Computed values

mBEEF run on InSc3La4O12 [P-1, #2], fixed La4InGa3O12 cell finished: calculated minimum direct band gap = 4.899 eV
HSE06 run on Al2SiO5 [Cmcm] finished: calculated minimum direct band gap = 7.711 eV, harmonic average of the effective mass of holes over crystal directions = 1.953 m_e, Hill shear modulus = 129.8 GPa, E_Hill = 329.6 GPa, Hill-averaged Poisson ratio = 0.270, vL (polycrystal) = 10.60 km/s [measured: Al2SiO5 (Pnma): band gap 9.1 eV (single crystal, XPS valence edge plus core-level electron energy loss onset); Al2SiO5 (andalusite, Pnnm): longitudinal speed of sound 9.573 km/s (single crystal, Reuss average of single-crystal stiffnesses, Brillouin scattering); Al2SiO5 (sillimanite, Pnma): shear modulus 95.1 GPa (single crystal, Voigt average of single-crystal stiffnesses, Brillouin scattering), Young's modulus 235.9 GPa, Poisson's ratio 0.271 (single crystal, 298 K, Hill average from single-crystal elastic constants, Brillouin scattering)]
TPSSh run on ZrCdTlKS4 [I222, #23] finished: calculated minimum direct band gap = 3.253 eV
r2SCAN run on ordered Cs0.5Rb0.5MgSb0.5P0.5 [P-3m1, #164] finished: calculated minimum direct band gap = 0.861 eV
rVV10 run on SiCl4 [I-43m, #217] finished: calculated minimum direct band gap = 5.460 eV
M08-SO run on AlKTe2 [P42/m, #84] finished: calculated minimum direct band gap = 4.894 eV
GW (G0W0 from PBE) run on ordered Cd2Ge0.5Si0.5O4 [P2/m, #10], +0.8% (010) biaxial strain finished: calculated minimum direct band gap = 1.685 eV
r2SCAN+rVV10 run on 1T-SnSe2 [P-3m1], +0.75% biaxial strain in the (10-10) plane finished: calculated minimum direct band gap = 1.434 eV [measured: unstrained SnSe2 (P-3m1): smallest direct gap 1.62 eV (optical measurement)]
HISS+SOC run on C6H8As2 [P21/c, #14], 2 GPa finished: calculated minimum direct band gap = 1.890 eV, harmonic average of the effective mass of holes over crystal directions = 0.431 m_e
M06-2X run on C7H5N3S6 [P-1, #2] finished: calculated minimum direct band gap = 3.731 eV
PBEsol0 run on AlHg2CuTe4 [Pmn21, #31], [100] axis strained uniaxially by -3% finished: calculated minimum direct band gap = 1.412 eV, median energy of optical excitations = 4.899 eV
r2SCAN run on GaY3Se4S2 [P1, #1], +1.2% (001) biaxial strain finished: calculated minimum direct band gap = 2.054 eV